DFT results

Compound	Space group	Method	Remark	Magnetic moment per atom [μB per atom]	measured
Yb2CdS4	Fd-3m, cubic	r2SCAN+D3	in its own antiferromagnetic order	0.00	-
monoclinic CuF2	P21/c	optB88-vdW	in its own antiferromagnetic order	0.00	-
NaMnF3	Pnma	MS2	in its own antiferromagnetic order	0.00	-
EuCd2P2	P-3m1, trigonal	HSE06+D3	-	1.40	saturation moment per atom 1.38 μB (trigonal CaAl2Si2-type, 1.8 K, magnetometry)
MnAl2O4 spinel	-	PBE	in its own antiferromagnetic order	0.00	-
spinel CdCr2Se4	Fd-3m	HSE06+D3	D3 may have made this false	0.86	saturation moment per atom 0.86 μB (spinel, 4.2 K)
C16 Zr2Ni	I4/mcm	revPBE+D3	-	0.00	-
GdN	Fm-3m, cubic	AM05	-	3.50	saturation moment per atom 3.3 μB (0 K)